Simulation summary

crystal & space group & system & functional & remark & result & expt. \\
\hline
MoTaS2Se2 & #156 & - & vdW-DF-cx & - & calculated band gap 0.00 eV & - \\
rock-salt tin antimonide & #225 & -0.5% uniaxial deformation along [001] & DFT-LDA & - & minimum optical phonon frequency ω_min at the Γ point (imaginary modes negative) 84.18 1/cm & - \\
MoW2NbSe8 & #156 & (0001) in-plane biaxial strain of -3.6% & PBE+D3(BJ) & - & cell volume per atom 19.0 Å3/atom & - \\
AlGaBP3 & #20 & - & PBE0@PBE & - & calculated lowest direct band-gap energy E_dir 2.749 eV & - \\
ilmenite-type magnesium metagermanate & - & - & revPBE+D3(BJ) & - & cell volume per atom 10.0 Å3/atom & volume = 9.67 Å³/atom (diffraction) \\
Pb2HfSnO6 & P4/mmm & - & DFT-LDA & doubtful: it includes the strain energy of another functional's geometry & ΔE_f -2.30 eV atom⁻¹ & - \\
Ge2Bi2Te & - & nanosheet & PW91 & - & calculated band gap 0.00 eV & - \\
ordered La2Hf0.5Ti1.5O7 & #166 & (0001) in-plane biaxial strain of -2.4% & DFT (PBE) & - & cell volume per atom 13.0 Å3/atom & - \\
VTaO5 & #107 & in the unit cell of TaNbO5 & LDA+U & doubtful: the gap is so narrow that the bands may be crossed or inverted & calculated lowest direct band-gap energy E_dir 0.073 eV & - \\
silver fluoride & #225 & in the unit cell of NaF & DFT-LDA & - & calculated band gap 0.00 eV & unstrained AgF (phase not stated): band gap = 2.8 eV (single crystal, indirect) \\
nickel oxide & #166 & - & SevenNet-l3i5 (machine-learned potential) & - & Voigt–Reuss–Hill shear modulus 81.65 GPa; VRH-averaged elastic modulus E 209.2 GPa; Poisson's ratio (Hill) 0.281; polycrystalline longitudinal sound velocity 6.378 km s⁻¹; transverse elastic wave velocity in the polycrystal 3.521 km s⁻¹; Debye temperature from elastic constants 553.2 K & shear modulus = 89.5 GPa (trigonal, single crystal, 300 K, Hill average from single-crystal constants, ultrasonic pulse), Young's modulus = 231.9 GPa (single crystal, 298 K, Voigt-Reuss-Hill average of measured pseudocubic elastic constants), Poisson's ratio = 0.28 (single crystal, 298 K, Voigt-Reuss-Hill average of measured pseudocubic elastic constants), longitudinal speed of sound = 6.58 km/s (trigonal, single crystal, 296 K, Hill average from single-crystal constants, ultrasonic pulse), transverse speed of sound = 3.614 km/s (trigonal, single crystal, 300 K, Hill average from single-crystal constants, ultrasonic pulse), Debye temperature = 579.2 K (trigonal, single crystal, 296 K, from elastic constants, ultrasonic pulse) \\
CdHg2AgY4 & #166 & - & DFT (PBEsol) & - & density of states within about 0.2 eV of the Fermi energy 0.925 states/eV per atom; Voigt–Reuss–Hill shear modulus 29.78 GPa; VRH-averaged elastic modulus E 78.54 GPa; single-crystal elastic constant C11 118.9 GPa; single-crystal elastic constant C12 53.52 GPa; single-crystal elastic constant C13 43.92 GPa & - \\